Calculated properties

1. SrMg2 Laves phase, on the lattice of BaMg2: revTPSS theoretical E_gap 0.00 eV
2. Ta3HfC4 in I4/mmm: r2SCAN meta-GGA elastic modulus C33 692.4 GPa, elastic modulus C44 194.7 GPa, VRH Poisson's ratio 0.212, isotropic aggregate V_P 6.637 km/s, transverse elastic wave velocity in the polycrystal 4.012 km/s, elastic Debye temperature θ_D 586.8 K
3. B2 IrAl in Pm-3m, -0.5% biaxial strain in the (001) plane: DFT (PBEsol) (remark: without LO-TO splitting) highest-frequency Γ mode without LO–TO splitting 296 1/cm
4. IrRhCu6 in P-6m2: MACE-MPA-0 (machine-learned potential) VRH shear modulus G 48.82 GPa, E_Hill 132.8 GPa, elastic modulus C11 228.2 GPa, elastic modulus C12 145.7 GPa, elastic modulus C13 98.52 GPa, elastic modulus C33 274.8 GPa
5. NbWCo6 in P-6m2: DFT (PBEsol) atomic volume 11.3 A^3/atom
6. InAl2N3 in P-3m1: PET-MAD-S 1.6 (machine-learned potential) atomic volume 9.7 A^3/atom
7. GaAl2P2As in I-4m2: DFT (PBEsol) lowest optical phonon frequency at Γ (imaginary shown as negative) 90.62 1/cm, one-third of the trace of the high-frequency dielectric tensor 9.565, average lattice thermal conductivity at room temperature 37.52 W/mK, κ_L (⊥ c, 300 K) 42.15 W/mK, isotopically pure lattice thermal conductivity κ_pure at room temperature, averaged over x, y and z 38.27 W/mK, directionally averaged long-wavelength refractive index 3.093
8. WMoIrPt in Pmm2: DFT (PBEsol) density of states N(E) averaged over approximately E_F ± 0.2 eV 0.505 states/eV per atom, mean magnitude of the group velocity on the Fermi surface 5.303 10⁵ m/s, VRH shear modulus G 192.2 GPa, E_Hill 484.1 GPa, free-carrier plasma energy averaged over all directions 5.449 eV, direction-averaged ρλ 9.946 10⁻¹⁶ Ω m²
9. TiSiC2 in R3m, +1% biaxial strain in the (0001) plane: DFT (PBEsol) a-axis lattice constant 3.205 Å, c 15.92 Å, mass density 3.517 g/cc, mean nearest-neighbour distance 1.936 Å, shortest C–neighbor distance in the first coordination shell 1.903 Å, longest C–X distance (X = first-shell neighbor) 2.066 Å
10. hcp yttrium, +0.5% biaxial strain in the (0001) plane: AM05 lowest optical phonon frequency at Γ (imaginary shown as negative) 91.71 1/cm
11. α-tantalum hemicarbide in P-3m1, -2.4% biaxial strain in the (0001) plane: DFT (PBEsol) bulk resistivity at room temperature 13.7 μΩ cm [experiment: unstrained Ta2C (P-3m1): resistivity 49 μΩ cm (293 K)]
12. LaH3 (lanthanum trihydride) in Fm-3m: HSE06 hybrid DFT theoretical E_gap 0.26 eV [experiment: optical gap 1.87 eV]
13. Al2NP in R3m: PET-OMAD-S (machine-learned potential) elastic modulus C44 52.73 GPa, VRH Poisson's ratio 0.284, empirically estimated Vickers hardness 8.729 GPa, isotropic aggregate V_P 8.355 km/s, transverse elastic wave velocity in the polycrystal 4.587 km/s, elastic Debye temperature θ_D 618.0 K
14. GaAl2PN4 in I-42m: DFT (PBEsol) mass density 3.966 g/cc, mean nearest-neighbour distance 1.813 Å, a-axis lattice constant 4.764 Å, c 7.773 Å, average distance from the P site to its 4 nearest neighbors 1.657 Å
15. WMoN2 in P-6m2, on the lattice of TiMoN2: DFT (PBEsol) bulk resistivity × MFP, basal plane 6.177 10⁻¹⁶ Ω m², ρλ figure of merit for c-axis transport 4.500 10⁻¹⁶ Ω m²
16. zinc-blende ZnSe in F-43m, at 0.5 GPa: GLLB-SC orientationally averaged effective hole mass (harmonic average) 0.275 mₑ [experiment: ZnSe (zincblende, F-43m) at ambient pressure: hole mass 0.6 m_e (300 K)]
17. Pt7Cu in Fm-3m: vdW-DF2 ΔH_f -0.07 eV per atom
18. chalcopyrite LiGaTe2 in I-42d: DFT (PBEsol) elastic modulus C33 41.49 GPa, elastic modulus C44 18.39 GPa, VRH Poisson's ratio 0.316, isotropic aggregate V_P 3.133 km/s, transverse elastic wave velocity in the polycrystal 1.626 km/s, elastic Debye temperature θ_D 175.6 K
19. YAlN2 in P3m1: PET-OMAD-S (machine-learned potential) (remark: without LO-TO splitting) highest-frequency Γ mode without LO–TO splitting 698 1/cm
20. Nb2TiC3 in P-3m1, on the lattice of Hf2TiC3: vdW-DF2 density of states N(E) averaged over approximately E_F ± 0.2 eV 0.413 states/eV per atom
21. Al2PAs in P3m1, +3.6% biaxial strain in the (0001) plane: GFN1-xTB (tight binding) atomic volume 22.6 A^3/atom
22. AuAlGa in F-43m: PET-OMAD-S (machine-learned potential) transverse elastic wave velocity in the polycrystal 1.488 km/s, elastic Debye temperature θ_D 190.5 K
23. YSi2 (yttrium disilicide) in R-3m: DFT (PBE) atomic volume 21.0 A^3/atom [experiment: YSi2 (P6/mmm): volume 17.53 Å³/atom (diffraction)]
24. InAlNSb in P3m1: DFT (PBEsol) ΔH_f -0.01 eV per atom